Computed values

r²SCAN gives a (2 0 1) slab of cubic BiPdS in No. 198 a surface energy σ of 0.7 J/m².

r²SCAN predicts that Cu6ScO8 in Fm-3m has a net spin moment of 0.1 μB per atom.

r²SCAN predicts that Fe6Ga2B in P-62m has an average volume per atom of 12 A^3/atom.

the study of a defect (r2SCAN, against HSE06's band edges) gives Fe on Sn's site in Bi12SnO20 in I23 a defect formation energy E_f (E_F at midgap, most favorable chemical potentials) of -0.46 eV and a formation energy of the defect on its preferred site (Fermi level at midgap, most favourable chemical potentials) of -0.46 eV.

r²SCAN predicts that hexagonal Sr₃WN₃ in No. 176 has a shear modulus μ of 33 GPa and a modulus of elasticity of 84 GPa.

r2SCAN+rVV10 predicts that a (2 1 0) slab of monoclinic Zn₂SnSiN₄ in No. 7 (remark: may be polar) has a surface energy σ of 2.1 J/m².

r2SCAN, harmonic gives tetragonal ThAl₁₂ in No. 139 a lowest Γ-point optical phonon frequency (r2SCAN, negative if imaginary) of 91 cm⁻¹, a maximum Γ-point phonon frequency ω_max (r²SCAN, no non-analytic term correction) of 429 cm⁻¹, a r2SCAN frequency of the softest cell-doubling mode (imaginary shown as negative) of 55 cm⁻¹, a r²SCAN minimum phonon frequency (negative if imaginary, otherwise set to 0) of 0 cm⁻¹, a phonon cutoff frequency from r2SCAN of 453 cm⁻¹ and a first moment of the normalized r2SCAN phonon density of states of 218 cm⁻¹.

r²SCAN predicts that tetragonal HfGeS in No. 129 has a mass per unit volume of 9.02 g/cc, an E_compound − E_competing phases of -42 meV per atom, a cohesive energy per atom of 5.58 eV per atom and a DOS at the Fermi level of 0.13 per eV per atom. Measurements on HfGeS (P4/nmm) find a density of 9.09 g/cm³ (tetragonal, X-ray density).

r2SCAN+rVV10 predicts that orthorhombic Sr₃Ni₂Cu₄P₆ in No. 71 has an E_form of -0.7 eV per atom.

HSE06 predicts that triclinic CuNbO₃F in No. 2 has a theoretical E_g (direct) of 3.70 eV and a theoretical SOC-corrected band gap of 3.66 eV.

r²SCAN gives a (1 1 2) slab of tetragonal Ta₄NiB in No. 124 (spin polarisation off) a WF of 4.1 eV.

HSE06+D3 gives tetragonal Zn₃BeSe₄ in No. 121 an average volume per atom of 21 A^3/atom.

r²SCAN gives tetragonal BaCu₂O₂ in No. 141 a net spin moment of 0.0 μB per atom.

r²SCAN predicts that a (1 1 0) slab of C-type Yb₂O₃ has a surface energy σ of 1.4 J/m².

r²SCAN predicts that tetragonal Th₅PSe₄ in No. 139 has a shear modulus μ of 34 GPa and a modulus of elasticity of 92 GPa.

r²SCAN gives a (2 0 1) slab of monoclinic Ca₈Mg₈SbO₄(AsO₄)₇F₈ in No. 5 (remark: perhaps lowered by a distortion) a surface energy σ of 0.9 J/m².

r²SCAN gives DyGa3 in R-3m a compression modulus of 78 GPa.

r²SCAN gives the (114) surface of Mg3CdZn12Te16 in I-4m2 a surface energy σ of 0.3 J/m².

r²SCAN predicts that a (1 1̄ 0) slab of triclinic Zn₁₂TiGe₅O₂₄ in No. 1 has a surface energy σ of 1.1 J/m².

r2SCAN+rVV10 predicts that rhombohedral Bi₂Te₃ has an elongation of the equilibrium morphology of 1, a flatness of the crystal's equilibrium form of 2.682, a Wulff area fraction of the main facet family of 51 %, a ⟨γ⟩_Wulff of 0.29 J/m², a ΔE_f (5 nm particle) of -0.176 eV per atom and a Wulff shape sphericity Ψ of 0.80.

RPBE predicts that the (114) surface of Mn5In2Si in I4/mmm (slab: large) has an energy of hydrogen adsorption with the revised Perdew–Burke–Ernzerhof (RPBE) functional of -0.62 eV, an energy of nitrogen adsorption with the revised Perdew–Burke–Ernzerhof (RPBE) functional of -1.12 eV and a difference in energy of adsorption (H minus N) at the GGA-RPBE level of 0.50 eV.

r²SCAN predicts that rhombohedral Li₃Ca₂ in No. 166 has a compression modulus of 15 GPa.

DD-r2SCANH predicts that orthorhombic LiMgVO₄ in No. 63 has a theoretical band gap of 6.5 eV. In experiments on LiMgVO4 (Cmcm), the band gap is 3.43 eV (powder, UV-Vis diffuse reflectance).

the study of a defect (r2SCAN+rVV10, against HSE06's band edges) gives Zn on Ga's site in AgGaTe2 in I-42d a defect formation energy E_f (E_F at midgap, most favorable chemical potentials) of -0.02 eV.

r2SCAN+rVV10 gives PtSe in P42/m an elongation of the equilibrium morphology of 1.06, a flatness of the crystal's equilibrium form of 1, a Wulff area fraction of the main facet family of 26 %, a ⟨γ⟩_Wulff of 1.19 J/m², a ΔE_f (5 nm particle) of -0.175 eV per atom and a Wulff shape sphericity Ψ of 0.96.

r2SCAN+rVV10 predicts that tetragonal AgCdInS₃ in No. 122 has an average volume per atom of 24 A^3/atom.

r²SCAN gives orthorhombic BaBe₂(BO₃)₂ in No. 70 a theoretical band gap of 6.3 eV.

r2SCAN+rVV10 gives trigonal Ge₃TeSe₂ in No. 164 a net spin moment of 0.0 μB per atom.

r²SCAN predicts that a phosphorus interstitial defect in cubic Zr₃Ta₃N in No. 227 (remark: with one N atom pushed out of its site, with the framework broken) has a binding energy E_b of one inserted P atom of 1.12 eV.

r2SCAN+rVV10 predicts that orthorhombic CuTaS₃ in No. 62 has a net spin moment of 0.0 μB per atom.

r2SCAN+rVV10 predicts that a (1 1 0) slab of orthorhombic BaSrSb₃ in No. 52 has a surface energy σ of 0.5 J/m².

r2SCAN+rVV10 gives a (1 2 4) slab of orthorhombic ordered GaAs₀.₂₅P₀.₇₅ in No. 38 a surface energy σ of 1.0 J/m².